| formula | symmetry | case | method | remark | result | measured |
|---|---|---|---|---|---|---|
| hexagonal LiTl2 | P6_3/mcm | nonmagnetic calculation | r2SCAN | - | calculated band gap 0.00 eV | - |
| trigonal HfAl4C4 | P-3m1 | - | r2SCAN | - | formation energy -0.40 eV per atom | - |
| Nb3In | Pm-3n | - | r2SCAN | - | volume 18.7 Å³ per atom | volume 18.64 Å³/atom (diffraction) |
| tetragonal CoAsO4 | I4_1md | - | r2SCAN+U | - | volume 8.9 Å³ per atom | - |
| rhombohedral Sr2Rh3Ag | R-3m | - | PBEsol | the magnetic order is undecided | magnetic moment 0.00 μB per atom | - |
| cubic silicon(IV) fluoride | I-43m | - | PBE+D3 | - | formation energy -3.14 eV per atom | - |
| YPtP | P63/mmc | - | r2SCAN | - | volume 19.0 Å³ per atom | - |
| Yb2InTaO6 | P21/c | - | r2SCAN | - | volume 12.5 Å³ per atom | - |
| USiSe | I4/mmm | - | PBE | - | density 9.18 g/cm³; energy above competing phases 47 meV/atom; cohesive energy 5.26 eV/atom; states at Fermi level 0.76 per eV per atom | USiSe (tetragonal, P4/nmm): density 8.98 g/cm³ (X-ray density) |
| monoclinic Cs2AuF5 | C2/m | - | r2SCAN | - | density 5.23 g/cm³; energy above competing phases 18 meV/atom; cohesive energy 3.32 eV/atom | - |
| cubic ThTaN3 | - | - | r2SCAN | - | bulk modulus 259 GPa | - |
| tetragonal Cs2MgPb | P4/nmm | - | r2SCAN | - | formation energy -0.18 eV per atom | - |